Simulation summary

With DFT (r2SCAN), we obtain for the (001) surface plane of orthorhombic RbAuCdS2 in Pcca (10.4 Å thick film) a mean nearest-neighbour distance of 2.527 Å, a slab thickness between the outermost nuclei of 10.65 Å and a shortest interatomic distance of 2.306 Å.
With DFT (LDA), we obtain for a P dopant on a Se site (PSe) (next to 1 Cu) in orthorhombic CsLa2CuSe4 in Cmcm (on 1 of 16 sublattice sites) (remark: doubtful: it includes the strain energy of another functional's geometry) a substitution energy E_sub of 2.25 eV.
With hybrid DFT (HSE06), we obtain for the (110) surface plane of pyrite NaO2 (7.7 Å thick film) an ionisation energy of 5.12 eV.
When CsPb2Cl5 (I4/mcm) is measured, the volume is 30.19 Å³/atom (223 K, diffraction). Calculations on CsPb2Cl5 in Immm with r2SCAN+rVV10 yield a V/N of 30.4 Å³/atom.
With DFT (LDA), we obtain for a two-dimensional crystal of monoclinic Sb6STe8 in Cm (1-layer-thick film) (remark: doubtful) an electron affinity (EA) of 4.50 eV.
Calculations on Mg6Zn2SeS5Te2 in Fmm2 with DFT-PBEsol yield a harmonic average of the effective mass of holes over crystal directions of 0.600 m0 and an alloy formation enthalpy from the Pmm2 parent compounds Mg3ZnSe3Te and Mg3ZnS3Te of 4.871 meV atom⁻¹.
With MACE-MPA-0 (machine-learned potential), we obtain for CaRu2O6 in P-31m a ΔHf of -1.57 eV per atom.
With r2SCANh, we obtain for monoclinic Pb6STe5 in C2/m a theoretical bandgap energy of 1.33 eV.
Calculations on As substituting for Sn in YNiSn in P31m (1 in 9) with DFT (r2SCAN) yield a DOS within ~0.4 eV of EF of 0.395 states/eV per atom.
Calculations on triclinic Mg4TeSeS10 in P-1 with PET-OMat-S (machine-learned potential) yield a V/N of 22.0 Å³/atom.
With DFT-PBEsol, we obtain for a Zr dopant on a Nb site (ZrNb) in double perovskite Sr2AlNbO6 (on 1 of 4 sublattice sites) a cell parameter a of 7.802 Å, an average of the 6 shortest interatomic distances from the doping site of 2.055 Å and a volumetric strain based on volume per atom of 1.429 %.
Calculations on a two-dimensional crystal of UNI with DFT (r2SCAN) (remark: doubtful) yield an electron work function of 4.46 eV.
With HSEsol, we obtain for monoclinic Ag3Al in C2/c a DOS within ~0.2 eV of EF of 0.229 states/eV per atom.
With vdW-DF3-opt2, we obtain for a two-dimensional crystal of PbSnSe2 (remark: doubtful) an ionisation energy of 5.90 eV.
With hybrid DFT (HSE06), we obtain for a C dopant on a N site (CN) (site 2 of 2) in hexagonal Hf4CrN3 in P6_3/mmc (5.56% C doping) a net magnetic moment of the simulation cell (spin only) of 18 μ_B and a largest local spin magnetic moment μ_spin of 3.439 μ_B.
With MACE-MPA-0 (machine-learned potential), we obtain for hexagonal Zr3Ti3CoSe2 in P-62m a C44 of 81.55 GPa, a Poisson's ratio νH in the Hill approximation of 0.320, a longitudinal wave velocity of the polycrystalline aggregate of 5.761 km/s, a transverse wave speed cT in a polycrystalline solid of 2.962 km/s and a θD^el of 381.5 K.
With rSCAN, we obtain for neutral antisite Pb on the Se sublattice (PbSe) in hexagonal MgPbSSe in P-6m2 (32-atom supercell, referenced to the pure elements) (remark: doubtful: it includes the strain energy of another functional's geometry) a formation enthalpy of 3.47 eV.
With hybrid DFT (HSE06), we obtain for the (10-10) surface plane of trigonal Zr2Pd4ZnAl in P-3m1 (3.7 Å thick film) a DOS within ~0.2 eV of EF of 0.375 states/eV per atom.
With HSE12s, we obtain for a (100) slab of LaAuGaAl2 (~9 Å thick ({100} of the parent tetragonal lattice), outermost Al replaced by Zn) a theoretical bandgap energy of 0.00 eV.
Calculations on a neutral vacant O site (VO) (3-fold site) in hexagonal RbAmCO5 in P6_3/mmc (48-site supercell) with hybrid DFT (HSE06) yield a net magnetic moment of the simulation cell (spin only) of 24 μ_B and a largest local spin magnetic moment μ_spin of 3.466 μ_B.
Calculations on hexagonal Ti6CuAlGa in P-6 with PET-MAD-S 1.6 (machine-learned potential) yield a transverse wave speed cT in a polycrystalline solid of 3.395 km/s and a θD^el of 444.3 K.
With PET-OMAD-S (machine-learned potential), we obtain for the (100) surface plane of monoclinic Nb3Al8 in C2/m (9.2 Å thick film) a γ_surf of 2.07 J m⁻².
With SCAN, we obtain for LaRhGa4Si2 in P4/mmm (remark: doubtful: it includes the strain energy of another functional's geometry) a ΔHf of -0.54 eV per atom.
Calculations on a neutral vacant Co site (VCo) in hexagonal Ru2CoNi in P-6m2 (36-site supercell) with PBEsol+DMFT yield a max. long-lived d moment (PM state) of 0.471 μ_B and a largest equal-time local magnetic moment of any d shell of 1.602 μ_B.
With DFT (LDA), we obtain for Fe substituting for Au in δ-AuSn in P63/mmc (1 in 16) a DOS within ~0.4 eV of EF of 0.408 states/eV per atom, a spin polarization near the Fermi level of -19.79 %, a net magnetic moment of the simulation cell (spin only) of 2.397 μ_B and a largest local spin magnetic moment μ_spin of 2.407 μ_B.
With vdW-DF2, we obtain for a Cu dopant on a Fe site (CuFe) in orthorhombic Fe2Co3Pt3 in Pmmm (on 1 of 8 sublattice sites) (remark: doubtful: it includes the strain energy of another functional's geometry) a substitution energy E_sub of 0.56 eV.
Calculations on monoclinic MgGa2GeO6 in C2/c with DFT-PBEsol yield a ΔHf of -1.96 eV per atom.
With DFT-PBEsol, we obtain for a Sb dopant on a Se site (SbSe) (next to 2 Bi, 1 La and 3 Li) in monoclinic Li2LaBiSe4 in P2/m (on 1 of 16 sublattice sites) (remark: doubtful) a net magnetic moment of the simulation cell (spin only) of 0.111 μ_B and a largest local spin magnetic moment μ_spin of 0.040 μ_B.
Calculations on the (100) surface of Fe4Pd5 in I4/mmm (8.0 Å film) with DFT (r2SCAN) yield an electron work function of 4.48 eV.
Calculations on a two-dimensional crystal of monoclinic RhTeBr in P2_1/m (1-layer-thick film) with rVV10 yield an electron effective mass m* of 0.27 m0.
With DFT-PBEsol, we obtain for a neutral vacant S site (VS) in trigonal Zr5Sb3S in P-31m (54-site supercell) a DOS within ~0.4 eV of EF of 0.544 states/eV per atom.
With HISS, we obtain for Cd4Zn3SeS6 in C2 (far pair) a theoretical largest Eg near the Fermi energy of 2.695 eV and a theoretical ε(lowest unoccupied) − ε(highest occupied) of 2.695 eV.